Q: What does PET-OMat-S (machine-learned potential) give for cubic antiperovskite Ca3GeO (-0.75% uniaxial strain along [001]) (remark: without LO-TO splitting)?
A: The highest phonon wavenumber at q = 0 (without LO–TO splitting) is 341 cm^-1.

Task: estimate the WC result for Sn2La4Ca2PN (I4/mmm, #139).
Answer: E_form -1.0 eV/atom

Q: What does r²SCAN give for GaAlY6Se4 (C2/m, #12) (+1.5% biaxial strain in the (001) plane) (remark: without LO-TO splitting)?
A: The highest phonon wavenumber at q = 0 (without LO–TO splitting) is 302 cm^-1.

Task: estimate the optB88-vdW result for ZrHfGe2As2 (P4mm, #99).
Answer: mean atomic volume 19 A^3/atom

Q: What does OFR2 give for GaSc4N5 (Immm, #71)?
A: The E_form is -1.8 eV/atom.

Task: estimate the GGA-PBEsol result for SrSiO3 (Pm-3m, #221) (-2.4% uniaxial strain along [110]).
Answer: E(ε) − E(0) 7.729 meV/atom and uniaxial stress σ (positive in tension) -10.41 GPa

Task: estimate the GGA-PBEsol result for orthorhombic BaSi2 (Pnma, #62) (+0.5% uniaxial strain along [001]) (remark: doubtful).
Answer: direction-averaged optical dielectric constant 14.03 and mean long-wavelength refractive index 3.745

Task: estimate the GGA-PBEsol result for Cd2Au3 (I4/mmm, #139) (remark: doubtful: it relaxed to a cell whose proportions differ from the given one's by over 8%).
Answer: E_form -0.1 eV/atom

Q: What does GGA-PBEsol give for GaCu2Sc (P4/mmm, #123)?
A: The θ_D from the mean sound velocity is 263.1 K.

Task: estimate the PET-OMAD-S (machine-learned potential) result for SiC2N4 (Pn-3m, #224) (at 1 GPa).
Answer: mean atomic volume 21 A^3/atom

Task: estimate the r²SCAN result for In3ScSe6 (R3, #146) (remark: doubtful).
Answer: direction-averaged optical dielectric constant 10.15 and mean long-wavelength refractive index 3.186

Task: estimate the WC result for Li3ClI2 (Imm2, #44) (+1.5% biaxial strain in the (001) plane).
Answer: theoretical VBM–CBM gap 4.2 eV

Task: estimate the WC result for NaGaH (R-3m).
Answer: mean atomic volume 17 A^3/atom

Q: What does PET-OMat-S (machine-learned potential) give for Ga3InP2Sb2 (C2, #5)?
A: The mean atomic volume is 26 A^3/atom.

Q: What does r²SCAN give for InB4PSbAs3 (P1, #1)?
A: The direction-averaged optical dielectric constant is 11.92 and the mean long-wavelength refractive index is 3.453.

Task: estimate the OFR2 result for SrO2 (Cmcm, #63) (-1% biaxial strain in the (001) plane).
Answer: E(ε) − E(0) 1.860 meV/atom and mean in-plane stress σ_∥ (positive = tensile) -1.523 GPa

Q: What does AM05 give for SnScLa2N (P4/mmm, #123)?
A: The theoretical VBM–CBM gap is 0.0 eV.

In the lab, MnTe (P63/mmc) shows a volume of 26.62 Å³/atom (diffraction).
Task: estimate the SevenNet-0 (machine-learned potential) result for MnTe (I-4m2).
Answer: mean atomic volume 32 A^3/atom

Task: estimate the SCAN result for Sn4ZnMg7 (P-43m, #215).
Answer: mean atomic volume 25 A^3/atom

Q: What does PET-OMat-S (machine-learned potential) give for HgCs2S2 (I4/mmm, #139)?
A: The modulus of rigidity (Hill average) is 4.90 GPa, the Hill Young's modulus E_H is 12.96 GPa, the elastic constant C11 is 19.11 GPa, the elastic constant C12 is 8.86 GPa, the elastic constant C13 is 6.36 GPa and the elastic constant C33 is 28.64 GPa.

Q: What does HSE give for MoCoN2 (P6_3mc, #186) (remark: doubtful)?
A: The mean atomic volume is 10 A^3/atom.

Task: estimate the r²SCAN+D3(BJ) result for Hg2CdSeTe2 (P3m1, #156).
Answer: E_form -0.3 eV/atom

Experimentally, Ni3Mn (Pm-3m) has an ordered moment of 3.2 μB (for Mn, ordered alloy).
Task: estimate the HISS result for Cu3Au-type Ni3Mn.
Answer: largest single-site spin moment (m_max) 4.060 Bohr magnetons

Q: What does r²SCAN give for PdMo2Hf3 (P4/mmm, #123) (on the lattice of Nb3Mo2Pd)?
A: The product of resistivity and electron mean free path along the c direction is 13.65 10⁻¹⁶ Ω m².

Task: estimate the r²SCAN+D3(BJ) result for Bi2OSe2 (C2/m, #12).
Answer: theoretical direct band gap 1.214 eV

Task: estimate the r²SCAN result for In2TeS (Pmn2_1, #31) (+2% uniaxial strain along [001]).
Answer: theoretical direct band gap 1.572 eV

Q: What does rVV10 give for Zr3S4Te2 (P-3m1, #164)?
A: The mean atomic volume is 26 A^3/atom.

Q: What does GW (G0W0@HSE06) give for YScIn2N4 (Pmm2) (-1% uniaxial strain along [001])?
A: The theoretical VBM–CBM gap is 2.6 eV.

Task: estimate the rVV10 result for RhZrHf2 (P4/mmm, #123) (-0.8% uniaxial strain along [110]).
Answer: mean atomic volume 20 A^3/atom

Q: What does HSE06+D3(BJ) give for HfZrTiSe6 (P312) (at 2 GPa)?
A: The mean atomic volume is 22 A^3/atom.

Q: What does GGA-PBEsol give for CsRbBr2F2 (I4mm) (remark: doubtful)?
A: The directional harmonic mean hole mass ⟨1/m_h*⟩⁻¹ is 2.433 m_e.

Task: estimate the r²SCAN+D3(BJ) result for PdPtTe3S (P3m1, #156).
Answer: mean atomic volume 23 A^3/atom